| formula | space group | functional | result | experiment |
|---|---|---|---|---|
| MoCo2B4 | Immm | PBE | unit-cell edge length a 3.024 Å; lattice constant b 3.066 Å; length of lattice vector c 12.44 Å; D_calc 7.402 g/cm³; mean nearest-neighbour distance 1.936 Å; smallest interatomic separation 1.789 Å | a = 3.013, b = 3.072, c = 12.524 Å (single crystal, 293 K, single-crystal X-ray diffraction, on the paper's own axes) |
| Ta2Nb2AsP3 | C2 | vdW-DF-cx | near-Fermi-level density of states (DOS, window half-width ≈ 0.4 eV) 0.219 states/eV per atom | - |